DFT results

the lithium aluminum hafnium oxide LiAlHf2O6 (P4/mmm) was studied in DFT-r2SCAN, where its calculated band gap equals 0.4 eV.

ordered Ga0.5Al0.5As (F-43m) was studied in PBE0, where its calculated band gap equals 2.4 eV.

Within DFT-PBE, Ce2Cl3Br3 (Pm) is found to have a calculated band gap of 0.0 eV.

rock-salt AgCl (Fm-3m) was studied in HSE06@PBE, where its calculated band gap equals 2.4 eV. Measurements on AgCl (Fm-3m) find a band gap of 3.25 eV.

orthorhombic Cu2GeSe3 (Imm2) (-1.5% biaxial strain in the (001) plane) was studied in DFT-r2SCAN, where its calculated band gap equals 0.0 eV. Measurements on unstrained Cu2GeSe3 (Imm2) find a band gap of 0.78 eV.

alpha-cristobalite silica was studied in HSE06@PBE, where its calculated band gap equals 7.4 eV. As measured, SiO2 (quartz, P3121) has a band gap of 9.0 eV (approximate).

HfO8SiZr2 (I-4) (pressurized to 5 GPa) was studied in WC, where its calculated band gap equals 4.0 eV.

Ni2Ge3 (P-3m1) was studied in DFT-r2SCAN (remark: doubtful: it relaxed to a cell whose proportions differ from the given one's by over 8%), where its calculated band gap equals 0.0 eV.

Within DFT-r2SCAN, intermetallic Li2PdCd (Fm-3m) is found to have a calculated band gap of 0.0 eV.

BaGaIn2NaP4 (P-42m) was studied in DFT-PBE, where its calculated band gap equals 0.0 eV.

Within PBE0@PBE, Mg3SSe2 (P3m1) ([11-20] axis strained uniaxially by -1.5%) is found to have a calculated band gap of 4.2 eV.

In4GaPSb4 (Cm) was studied in rSCAN (remark: doubtful: the gap is so narrow that the bands may be crossed or inverted), where its calculated band gap equals 0.0 eV.

the strontium yttrium cobalt carbide SrYCo4C4 (F222) was studied in revPBE, where its calculated band gap equals 0.0 eV.

Within GW (G0W0@PBE), ordered In0.5Ga0.5N (P-4m2) ([110], [001] shear strain component = +5.4%) is found to have a calculated band gap of 0.8 eV. Experiment gives In0.5Ga0.5N (alloy, wurtzite, P63mc) a band gap of 1.75 eV (film, 295 K, optical absorption).

Cs2PbCuBr6 (Fm-3m) was studied in DFT (LDA), where its calculated band gap equals 0.0 eV.

Within PBE+D3, ordered Ga0.125Al0.875P (R3m) is found to have a calculated band gap of 1.5 eV.

Within HSE03, Cd4SSeTe2 (Pmm2) is found to have a calculated band gap of 0.0 eV.

AsGa6P5 (P3m1) ([0001], [1-100] shear strain component = +4.5%) was studied in PBE0@PBE, where its calculated band gap equals 2.4 eV.

Within DFT-PBEsol, SiC (I-4m2) (+1% biaxial strain in the (001) plane) is found to have a calculated band gap of 0.0 eV. When unstrained SiC (4H, P63mc) is measured, the band gap is 3.26 eV (indirect).

Within DFT-PBEsol, alpha-titanium (P6_3/mmc) (pressurized to 8 GPa) is found to have a calculated band gap of 0.0 eV. Measurements on Ti (P63/mmc) at ambient pressure find a band gap of 0 eV (a metal, no gap).

Within DFT-PBE, InAu2Sn (F-43m) (on the lattice of AgAu2Sn) is found to have a calculated band gap of 0.0 eV.

the lead hafnium titanium oxide Pb2HfTiO6 (Amm2) was studied in TASK, where its calculated band gap equals 3.2 eV.

A sheet of InSbSeTe2 was studied in HSEsol, where its calculated band gap equals 1.1 eV.

Within GW (G0W0@PBE), 3R-molybdenum disulfide (R3m) (pressurized to 1.5 GPa) is found to have a calculated band gap of 1.0 eV.